formula  space group  case  experiment  theory  result
rhombohedral germanium(II) telluride  -  -  formation enthalpy -49.5 kJ/mol (powder, 298 K)  r²SCAN  formation energy -0.03 eV/atom
Pt3CuAs8  R-3  -  -  r2SCAN+rVV10  bulk modulus 138 GPa
hafnium metal  Fm-3m  (1 0 0)-oriented surface  -  r²SCAN  surface energy 1.71 J/m2
Mo4N3  Imm2  neutral vacant nitrogen site, N-rich  -  r²SCAN  formation energy 1.63 eV